Calculated properties

compound; space group; case; experiment; method; remark; result
Ta4WC5; Immm, No. 71; -; -; PBEsol; -; density of states within about 0.2 eV of the Fermi level 0.367 states/eV per atom
HfTi2SiO8; Pm; -; -; r2SCAN; -; volume 10.3 Å³ per atom
HgZnS2; P3m1, No. 156; neutral missing Hg atom, calculated in a cell of 36 atoms; -; LDA; doubtful; "net spin moment of the cell 0.262 μB; largest spin moment on one atom 0.035 μB"
BaSrO2 (11-20); R-3m, No. 166; 3.8-Å-thick slab; -; r2SCAN; -; theoretical smallest direct gap 2.338 eV
lanthanum yttrium oxide (11-20); P3m1, No. 156; 7.6-Å-thick slab; -; BLYP; -; theoretical smallest direct gap 3.057 eV
FeNiSe2 (11-20); P-3m1, No. 164; 5.4-Å-thick slab; -; PBEsol; doubtful; surface energy 0.70 J/m²
Na4ZnCdS4; I222, No. 23; -; -; PBEsol; -; volume 22.1 Å³ per atom
TiO2; Pnma; (001) surface, 18.0 Å film; TiO2 (rutile, P42/mnm): mean surface energy 2.2 J/m² (anhydrous surface); PBE; doubtful: it includes the strain energy of another functional's geometry; surface energy 0.65 J/m²
Be2YNbSi2 (11-20); P-3m1, No. 164; 7.5-Å-thick slab; -; r2SCAN; -; work function 4.18 eV
Li6AgZn; R-3m; neutral Ag-on-Zn antisite, 32-atom cell; -; PBEsol; -; density of states within about 0.4 eV of the Fermi level 0.407 states/eV per atom
GaAlO3; R3c; (11-20) surface, 9.8 Å film; -; HSE06@PBE; -; electron affinity 4.44 eV
Ga3Al2As2Sb3 (11-20); R3m, No. 160; 4.3-Å-thick slab; -; PBE; -; surface energy 0.40 J/m²
indium antimonide; -; Pb replacing In, substitution level 1/16; -; WC; -; theoretical gap between filled and empty levels 0.000 eV
monoclinic aluminum niobate (100); -; 17.4-Å-thick slab; -; PBE; doubtful: it includes the strain energy of another functional's geometry; surface energy 1.36 J/m²
Zr3Si3N8; R3, No. 146; neutral missing N atom (next to 1 Si), vs. pure elements, 28 atoms/cell; -; PBE; doubtful: it includes the strain energy of another functional's geometry; defect formation energy 3.11 eV
Ca3Sr; Pm-3m, No. 221; -; -; r2SCAN; -; lattice constant a 5.709 Å
MgZnO2; Pmmm, No. 47; -; -; PBEsol; doubtful; hole mass (harmonic mean over directions) 1.437 m_e
Au3In2Sb; C2/m, No. 12; -; -; PBEsol; -; density of states within about 0.2 eV of the Fermi level 0.357 states/eV per atom
CuAl3; C2/m; (010) surface, 5.6 Å film; -; PBE; -; work function 4.32 eV
zirconium titanate (010); P21212, No. 18; 7.7-Å-thick slab; -; rigid-ion Morse (force field); -; surface energy 1.93 J/m²
c-boron arsenide; -; Te replacing As, doped with 12.5% tellurium; undoped BAs (zincblende, F-43m): band gap 1.83 eV (single crystal, UV-Vis transmission); LDA; -; "theoretical widest gap near the Fermi level 1.131 eV; theoretical gap between filled and empty levels 0.000 eV"
lanthanum niobate; I41/a, No. 88; -; LaNbO4 (C2/c): volume 13.95 Å³/atom (diffraction); PBE; -; volume 14.5 Å³ per atom
In5AlP3As3; P3m1, No. 156; Hg replacing In (site 1 of 5), substitution level 1/15; -; PBEsol; -; "lattice constant a 4.176 Å; lattice constant c 20.45 Å; mean distance from the doped site to its 4 nearest neighbours 2.535 Å; change in volume per atom -0.256 %"
Ta2W3Ge2Si8; Fmm2, No. 42; -; -; WC; doubtful: it includes the strain energy of another functional's geometry; energy of formation -0.35 eV per atom